Calculated properties

At the PET-MAD-S 1.6 (machine-learned potential) level, zinc-blende CdTe in F-43m (remark: without LO-TO splitting) shows a top zone-centre optical mode of 132 cm⁻¹. In the lab, it shows a highest zone-centre phonon of 141 cm⁻¹ (Raman scattering).